First-principles data

Formula & Symmetry & System & Theory & Remark & Result & lab value \\
\hline
Cs$_3$Nb$_2$BiO$_9$ & P-3m1 & - & optB88-vdW & - & volume 16.0 Å³ per atom & - \\
Sr2Mn3As2O2 & I-4m2 & on the lattice of Ba2Mn3As2O2 & SOGGA & - & density of states within about 0.2 eV of the Fermi level 0.418 states/eV per atom; spin polarisation near the Fermi level -39.99 %; largest spin moment on one atom 3.902 μB & unstrained Sr2Mn3As2O2 (I4/mmm): ordered moment 3.5 μB (for Mn, 4 K, neutron powder diffraction) \\
TiNbNi2Zn2 & P-3m1 & at 20 GPa & r2SCAN meta-GGA & doubtful & density of states within about 0.2 eV of the Fermi level 0.354 states/eV per atom & - \\
Pt & Fm-3m & +1.5% biaxial strain in the (111) plane & DFT (PBEsol) & - & density of states within about 0.2 eV of the Fermi level 1.768 states/eV per atom; mean Fermi velocity 4.290 10⁵ m/s; Drude plasma energy (mean over directions) 8.895 eV; Drude plasma energy (in the basal plane) 8.666 eV; Drude plasma energy (along c) 9.337 eV; resistivity times mean free path, ρλ (mean over directions) 3.552 10⁻¹⁶ Ω m² & unstrained Pt (Fm-3m): plasma energy 5.15 eV (Drude fit by eye to infrared optical constants), plasma energy 5.1 eV; unstrained Pt (fcc, Fm-3m): plasma energy 5.15 eV (optical) \\
Mg2GeO4 & Fd-3m & +3% uniaxial strain along [001] & r2SCAN meta-GGA & - & volume 10.2 Å³ per atom & unstrained Mg2GeO4 (Fd-3m): volume 10.01 Å³/atom (diffraction) \\
GaAlB$_2$P$_4$ & Pm & -0.8% biaxial strain parallel to (100) & DFT (PBEsol) & - & energy relative to the unstrained cell 1.703 meV/atom; mean in-plane stress, positive in tension -2.196 GPa & - \\
PdSe$_5$ & P2/m & - & HSE06 hybrid DFT & - & formation energy -0.06 eV per atom & - \\
CoCu$_2$In$_2$ & P3m1 & - & DFT (PBEsol) & - & lattice constant a 4.137 Å; lattice constant c 5.347 Å; density 8.709 g/cm³; mean distance to the nearest neighbour 2.514 Å; shortest distance from In to its first shell of neighbours 2.533 Å; longest distance from In to its first shell of neighbours 3.066 Å & - \\
LaRuAs$_2$ & R-3m & - & TM & - & density of states within about 0.2 eV of the Fermi level 0.543 states/eV per atom; mean Fermi velocity 4.275 10⁵ m/s & - \\
rock-salt tantalum carbide & - & -1.6% biaxial strain parallel to (110) & DFT (PBEsol) & - & electron-phonon coupling constant λ 0.728; electrons' mean free path at 300 K 5.193 nm & unstrained TaC (Fm-3m): electron–phonon coupling constant 0.62 \\
InAl$_2$P$_3$ & P3m1 & at 2 GPa & WC & - & computed smallest direct gap 1.962 eV & - \\
SrYAgS2Se & Cmcm & - & DFT (PBEsol) & - & static dielectric constant 18.6 & - \\
Ba$_2$AlSbO$_6$ & Fm-3m & - & DFT (PBEsol) & without LO-TO splitting & highest zone-center phonon frequency 714 cm⁻¹ & - \\
Mg$_2$La$_3$Sn & Cmmm & - & PET-OMat-S (machine-learned potential) & - & formation energy -0.35 eV per atom & - \\
Ti$_2$AlN MAX phase & - & shear strain of +2.25% between the [0001] and [11-20] directions & DFT (PBEsol) & - & electron-phonon coupling constant λ 0.270; electrons' mean free path at 300 K 8.496 nm & - \\
GaAl$_5$P$_3$As$_3$ & P3m1 & - & r2SCAN meta-GGA & - & mean electron effective mass 0.35 electron masses & - \\